| Crystal | Symmetry | Method | Result | measured |
|---|---|---|---|---|
| rhombohedral Pu₃CoRb₂O₁₂ | R-3m | HSE06 | computed minimum vertical gap between the valence and conduction bands 2.31 eV | - |
| tetragonal Ca₄Sb₂S | I-42d | HSE06 | computed minimum vertical gap between the valence and conduction bands 1.76 eV; computed band-gap energy (incl. SOC) 1.59 eV; computed minimum vertical band gap in the presence of SOC 1.59 eV | - |
| Mg3Sb2 | Fdd2 | HSE06 | computed minimum vertical gap between the valence and conduction bands 1.08 eV; computed band-gap energy (incl. SOC) 0.58 eV; computed minimum vertical band gap in the presence of SOC 1.00 eV | Mg3Sb2 (α, P-3m1): band gap = 0.82 eV (298 K) |
| La2MoO6 | I41/acd | HSE06 | computed minimum vertical gap between the valence and conduction bands 4.14 eV; computed band-gap energy (incl. SOC) 4.00 eV | optical gap = 3.65 eV (at an unstated temperature, by reflection spectroscopy, on a powder) |
| Na4Ti5O12 | P-3 | r2SCAN | computed minimum vertical gap between the valence and conduction bands 3.09 eV | - |
| orthorhombic ordered K₂AgAs₀.₅P₀.₅ | Amm2 | r2SCAN+rVV10 | computed minimum vertical gap between the valence and conduction bands 1.55 eV | - |
| monoclinic Sr₃OSe₂ | C2/c | HSE06 | computed minimum vertical gap between the valence and conduction bands 3.57 eV; computed band-gap energy (incl. SOC) 3.48 eV | - |
| monoclinic PuSc₃S₆ | P2₁/m | HSE06 | computed minimum vertical gap between the valence and conduction bands 1.47 eV | - |
| rhombohedral PuTlNa₂Cl₆ | R3 | HSE06 | computed minimum vertical gap between the valence and conduction bands 3.68 eV | - |
| monoclinic Ac₄N₂Te₂S | C2/m | HSE06 | computed minimum vertical gap between the valence and conduction bands 1.55 eV; computed band-gap energy (incl. SOC) 1.38 eV; computed minimum vertical band gap in the presence of SOC 1.41 eV | - |
| Sc3MoO6 | R-3 | HSE06 | computed minimum vertical gap between the valence and conduction bands 3.15 eV | - |
| rhombohedral SnNp₃Tl₂S₈ | R3m | HSE06 | computed minimum vertical gap between the valence and conduction bands 1.70 eV | - |